Calculated properties

1. TiSrN2 (R-3m): DFT (LDA) bulk modulus 186 GPa
2. Ge5C3 (I-42m): PBE0 computed band gap 1.61 eV
3. AuPS2 (Cm), uniaxially strained by +1.6% along [001]: HSE06+D3 volume 22.2 Å³ per atom
4. Cu2ZrGe (Fm-3m): DFT-PBEsol lowest optical phonon at the zone centre (negative if imaginary) 131.5 cm⁻¹
5. Ga2Sc (P6/mmm): DFT (LDA) (remark: doubtful: it includes the strain energy of another functional's geometry) formation energy -0.64 eV per atom
6. wolframite-type TaGaO4 (P2/c): PET-OMat-S (machine-learned potential) shear modulus (Hill average) 82.49 GPa, Young's modulus (Hill average) 216.7 GPa, Poisson's ratio (Hill average) 0.313, longitudinal speed of sound in a polycrystal 6.192 km/s, transverse speed of sound in a polycrystal 3.229 km/s, elastic Debye temperature 483.5 K
7. InAl2NAs2 (Cm): DFT-HSE06 lowest optical phonon at the zone centre (negative if imaginary) 72.95 cm⁻¹
8. FeC2N2S2 (C2/m), uniaxially strained by -0.75% along [100]: rVV10 (remark: not the ground state) density of states within about 0.2 eV of the Fermi level 0.414 states/eV per atom, spin polarisation near the Fermi level -92.86 %, largest spin moment on one atom 3.229 μB, energy relative to the unstrained cell 0.351 meV/atom, uniaxial stress, positive in tension -0.817 GPa; vs experiment: unstrained FeC2N2S2 (C2/m): ordered moment = 4.95 μB (for Fe, 10 K, neutron powder diffraction)
9. ordered Mg0.2Cd0.2Zn0.6Te (R3m): rMGGAC hole mass (harmonic mean over directions) 0.441 m_e
10. MoIrGe (Imma): BEEF-vdW density of states within about 0.2 eV of the Fermi level 0.607 states/eV per atom
11. InTl7S4 (P3m1): DFT-HSE06 formation energy -0.36 eV per atom
12. Al2Cu3Ti (P4/mmm): PET-OMat-S (machine-learned potential) lowest optical phonon at the zone centre (negative if imaginary) 113.4 cm⁻¹
13. Re2TaTi (Pmmm): SevenNet-l3i5 (machine-learned potential) shear modulus (Hill average) 32.03 GPa, Young's modulus (Hill average) 92.16 GPa, Poisson's ratio (Hill average) 0.439, longitudinal speed of sound in a polycrystal 4.313 km/s, transverse speed of sound in a polycrystal 1.427 km/s, elastic Debye temperature 192.4 K
14. ordered Hg0.2Zn0.8Te (R3m), uniaxially strained by +3% along [1-100]: DFT-r2SCAN (remark: without LO-TO splitting) highest zone-center phonon 193 cm⁻¹
15. ordered Ga0.5Al0.5N (Pmmn), shear strain of +4.5% between the [010] and [001] directions: WC computed smallest direct gap 1.990 eV
16. Sr2GeO4 (Ama2): rigid-ion Morse (force field) volume 16.2 Å³ per atom
17. Bi2In2Se5 (P-3m1): rVV10 bulk modulus 43 GPa
18. SnCdTe2 (R-3m), in the PbSnTe2 lattice: DFT-HSE06 density of states within about 0.2 eV of the Fermi level 0.064 states/eV per atom
19. Y2GeO5 (Cmc21): DFT-r2SCAN (remark: doubtful) hole mass (harmonic mean over directions) 1.699 m_e
20. SrK2SiO4 (I-42m): DFT-HSE06 density 3.147 g/cm³, mean distance to the nearest neighbour 1.995 Å, lattice constant a 6.598 Å, lattice constant c 6.253 Å, mean distance from the K site to its 4 nearest neighbours 2.607 Å
21. ZnBe3Se4 (P-43m): GLLB-SC computed band gap 4.40 eV
22. ordered Rb0.5K0.5ZnP (P-3m1): DFT-PBEsol elastic Debye temperature 318.7 K
23. InAsO4 (I41/a): DFT-PBEsol static dielectric constant 16.7
24. Pb3ZnSnTe5 (R3m): PET-OMAD-S (machine-learned potential) lowest optical phonon at the zone centre (negative if imaginary) 24.10 cm⁻¹